DFT results

Compound & Symmetry & Case & Theory & Result & measured \\
\hline
ordered Ga0.5Al0.5P & P3m1 & -1.5% axial strain in the [11-20] direction & DFT (PBE) & reciprocal of the direction-averaged inverse hole effective mass 0.313 m0; strain energy per atom 2.001 meV atom⁻¹; uniaxial stress (+ tensile, − compressive) -2.001 GPa & - \\
Mo4S2Se3Te3 & P3m1 & - & rVV10 & V/N 22.4 A^3/atom & - \\
manganese cobalt boride (MnCoB2) & I-4m2 & - & r2SCAN meta-GGA & average DOS within approximately ±0.2 eV of the Fermi level 0.468 states/eV per atom; spin polarisation in the vicinity of the Fermi level -8.96 %; highest spin moment of any atom 2.355 μ_B & - \\
NiAs-type MnSb & P63/mmc & - & LAK & net magnetic moment μ 1.78 μB/atom & saturation moment per atom = 1.76 μB (NiAs type) \\
SnO2 (tin dioxide) & P42/nmc & - & DFT (PBE) & V/N 11.9 A^3/atom & SnO2 (P42/mnm): volume = 11.92 Å³/atom (diffraction) \\
zinc titanium nickel oxide (ZnTiNiO4) & Imma & - & DFT (PBE) & reciprocal of the direction-averaged inverse hole effective mass 1.426 m0; highest spin moment of any atom 1.520 μ_B & - \\
intermetallic SrMg2Bi2 & P-3m1 & - & HSE06@PBE & calculated smallest direct gap 1.178 eV & - \\
Li3SbNi2O6 & C2/m & ordering with C2/m symmetry, 67% of pairs unlike & DFT (PBEsol) & net magnetic moment μ 0.33 μB/atom & - \\